Computed values

- ZrMn2CdO6 (R3): N12-SX net spin moment 0.80 μB per atom
- AcCsSeTe (R3m), -1.6% uniaxial strain parallel to [0001]: r2SCAN+D3(BJ)-ATM average volume per atom 41.7 Å3/atom
- RhNiMg4 (Cmmm), -3% biaxial strain parallel to (010), zero out-of-plane strain: HISS theoretical VBM–CBM gap 0.00 eV
- Zr4Lu (I4/m): HSEsol density of states N(E) averaged over approximately EF ± 0.2 eV 1.144 states/eV per atom
- GaAl3In2As4P2 (Cm), under 2 GPa pressure: PBEsol average volume per atom 23.0 Å3/atom
- CdPt3 (Cmmm), cell parameters taken from Pt3In: HSEsol+SOC theoretical VBM–CBM gap 0.00 eV
- In4GaAlP6 (P3m1): GFN1-xTB (tight binding) lowest Γ-point phonon frequency excluding acoustic modes (imaginary reported as negative) 32.51 1/cm
- SnRu6Zr3Ge2 (Immm): PBEsol vL (polycrystal) 5.944 km s⁻¹, S-wave velocity of the polycrystalline material 3.199 km s⁻¹, ΘD (elastic) 426.9 K
- Cu2Mo (Fd-3m): r2SCAN room-temperature resistivity 29.6 μΩ·cm
- AgNaS (P-6m2): MS0 average volume per atom 21.2 Å3/atom
- PNO (I212121): PBEsol formation energy -1.27 eV per atom; vs lab value: PNO (alloy, I-42d): formation enthalpy -371.7 kJ/mol (298 K, high-temperature solution calorimetry in sodium molybdate melt)
- Sn3CoRe2 (Cmmm): LDA density of states N(E) averaged over approximately EF ± 0.2 eV 0.839 states/eV per atom